DFT results

FeVZr [Amm2, #38] / r²SCAN / largest atomic moment 2.40 μB / magnetisation 0.18 T / size of the spin polarisation at Fermi level 30 %
spiroffite-type Co2O8Te3 / r²SCAN+U / largest atomic moment 2.59 μB / magnetisation 0.00 T / lead of parallel spins over the best other order -15 meV per magnetic atom
Ni4O9Ta2 [Pbcn, #60] / r²SCAN / largest atomic moment 1.61 μB / magnetisation 0.00 T / lead of parallel spins over the best other order -22 meV per magnetic atom
Cu9Mn3Sb7Sc2 [P-6, #174] / r²SCAN (remark: the magnetic order is undecided) / largest atomic moment 4.20 μB / magnetisation 0.00 T / size of the spin polarisation at Fermi level 0.00 % / lead of parallel spins over the best other order -103 meV per magnetic atom
Bi2Fe [I4/mcm, #140] / r²SCAN / largest atomic moment 2.98 μB / magnetisation 0.00 T / size of the spin polarisation at Fermi level 0.00 % / lead of parallel spins over the best other order -16 meV per magnetic atom
O8Si2V3 [Cmce, #64] / r²SCAN / largest atomic moment 1.77 μB / magnetisation 0.00 T / lead of parallel spins over the best other order -118 meV per magnetic atom
O5PW [P2_1, #4] / r²SCAN+U+rVV10 / largest atomic moment 0.41 μB / magnetisation 0.12 T / lead of parallel spins over the best other order 1 meV per magnetic atom
CoAlF5 [Immm] / PBE0 / largest atomic moment 2.62 μB / magnetisation 0.00 T / lead of parallel spins over the best other order -2 meV per magnetic atom
CoNSr [P4_2/mmc, #131] / r²SCAN / largest atomic moment 1.43 μB / magnetisation 0.00 T / size of the spin polarisation at Fermi level 0.00 % / lead of parallel spins over the best other order -303 meV per magnetic atom
MnNdSi2 [Cmcm, #63] / r²SCAN (remark: 4f moments left out) / largest atomic moment 3.24 μB / magnetisation 0.00 T / size of the spin polarisation at Fermi level 0.00 % / lead of parallel spins over the best other order -49 meV per magnetic atom; vs observed: ordered moment = 2.29 μB (for Mn, 2 K, neutron powder diffraction), net moment = 1.02 μB/atom (extrapolated to infinite field, at 4.2 K, by magnetic measurements, on a polycrystal)
Fe8Ga [R-3, #148] / r²SCAN / largest atomic moment 2.78 μB / magnetisation 2.22 T / size of the spin polarisation at Fermi level 34 % / lead of parallel spins over the best other order 263 meV per magnetic atom
kagome iron monostannide [P6/mmm, #191] / r²SCAN / largest atomic moment 2.60 μB / magnetisation 0.76 T / size of the spin polarisation at Fermi level 7 % / lead of parallel spins over the best other order 12 meV per magnetic atom; vs observed: ordered moment = 1.5 μB (B35, for Fe, 77 K)
Fe4Pt [I4/mmm, #139] / r²SCAN / largest atomic moment 3.16 μB / magnetisation 2.23 T / size of the spin polarisation at Fermi level 61 % / lead of parallel spins over the best other order 9 meV per magnetic atom
O24Ti15V [P1, #1] / r²SCAN+U (remark: the magnetic order is undecided) / largest atomic moment 2.04 μB / magnetisation 0.00 T / lead of parallel spins over the best other order -5 meV per magnetic atom
Ba4Zn [I4/mmm, #139] / r²SCAN / largest atomic moment 0.13 μB / magnetisation 0.00 T / size of the spin polarisation at Fermi level 0.00 % / lead of parallel spins over the best other order -7 meV per magnetic atom
2H-BaCoO3 [P63/mmc] / r²SCAN (remark: the magnetic order is undecided) / largest atomic moment 0.77 μB / magnetisation 0.18 T / size of the spin polarisation at Fermi level 100 % / lead of parallel spins over the best other order 2 meV per magnetic atom; vs observed: ordered moment = 0.53 μB (hexagonal, chains of face-sharing CoO6 octahedra, for Co, neutron powder diffraction)
NbMnGe [P-62m] / r²SCAN / largest atomic moment 3.29 μB / magnetisation 0.00 T / size of the spin polarisation at Fermi level 0.00 % / lead of parallel spins over the best other order -37.2 meV per magnetic atom
CaCu3Ni4O12 [Im-3, #204] / r²SCAN / largest atomic moment 0.75 μB / magnetisation 0.19 T / size of the spin polarisation at Fermi level 100 % / lead of parallel spins over the best other order 54 meV per magnetic atom
murdochite-type MnNi6O8 [Fm-3m, #225] / r²SCAN+U (remark: the magnetic order is undecided) / largest atomic moment 2.67 μB / magnetisation 0.24 T / lead of parallel spins over the best other order -93 meV per magnetic atom
Co2H6La [Cmmm, #65] / r²SCAN / largest atomic moment 1.41 μB / magnetisation 0.00 T / lead of parallel spins over the best other order -99 meV per magnetic atom
FeMnO6Y2 [P2_1/c, #14] / HSEsol (remark: the magnetic order is undecided) / largest atomic moment 3.90 μB / magnetisation 0.11 T / lead of parallel spins over the best other order -88 meV per magnetic atom
LaMn2Si2 [I4/mmm, #139] / r²SCAN / largest atomic moment 3.54 μB / magnetisation 0.00 T / size of the spin polarisation at Fermi level 0.00 % / lead of parallel spins over the best other order -127 meV per magnetic atom; vs observed: ordered moment = 2.4 μB (for Mn, 2 K, neutron diffraction), saturation moment per atom = 0.616 μB (ThCr2Si2 type, powder, 4.2 K, at 20 kOe, Faraday method)
MnCo2Ga4 [R-3m] / r²SCAN / largest atomic moment 3.29 μB / magnetisation 0.00 T / size of the spin polarisation at Fermi level 0.00 % / lead of parallel spins over the best other order -22 meV per magnetic atom
CoTi5Se10 [P-1] / r²SCAN / largest atomic moment 1.87 μB / magnetisation 0.00 T / size of the spin polarisation at Fermi level 0.00 % / lead of parallel spins over the best other order -18 meV per magnetic atom
HfSc [P-6m2, #187] / r²SCAN (remark: the magnetic order is undecided) / largest atomic moment 0.11 μB / magnetisation 0.05 T / size of the spin polarisation at Fermi level 1 % / lead of parallel spins over the best other order 2 meV per magnetic atom
Fe2GaY [Pmma, #51] / r²SCAN / largest atomic moment 2.52 μB / magnetisation 0.73 T / size of the spin polarisation at Fermi level 13 % / lead of parallel spins over the best other order 4 meV per magnetic atom
Fe5Mn [Amm2, #38] / r²SCAN / largest atomic moment 3.54 μB / magnetisation 2.73 T / size of the spin polarisation at Fermi level 61 % / lead of parallel spins over the best other order 25 meV per magnetic atom
tetragonal spinel MnO4V2 [I4_1/amd, #141] / r²SCAN / largest atomic moment 3.91 μB / magnetisation 0.15 T / lead of parallel spins over the best other order -48.1 meV per magnetic atom; vs observed: MnO4V2 (Fd-3m): ordered moment = 4.2 μB (for Mn, roughly, at 5 K, by neutron diffraction, on a powder); MnO4V2 (spinel, Fd-3m): saturation moment per atom = 0.3 μB
FeGa [R-3m, #166] / r²SCAN / largest atomic moment 2.68 μB / magnetisation 1.03 T / size of the spin polarisation at Fermi level 64 % / lead of parallel spins over the best other order 7 meV per magnetic atom
Co3La2 [Cmce, #64] / r²SCAN / largest atomic moment 1.64 μB / magnetisation 0.00 T / size of the spin polarisation at Fermi level 0.00 % / lead of parallel spins over the best other order -34 meV per magnetic atom; vs observed: ordered moment = 0.35 μB (powder, for Co, neutron diffraction)
CoCsO2 [Cmce, #64] / r²SCAN / largest atomic moment 2.61 μB / magnetisation 0.00 T / lead of parallel spins over the best other order -173 meV per magnetic atom; vs observed: ordered moment = 2.628 μB (for Co, 300 K, neutron powder diffraction)
V3MoO6 [R3] / r²SCAN / largest atomic moment 1.49 μB / magnetisation 0.00 T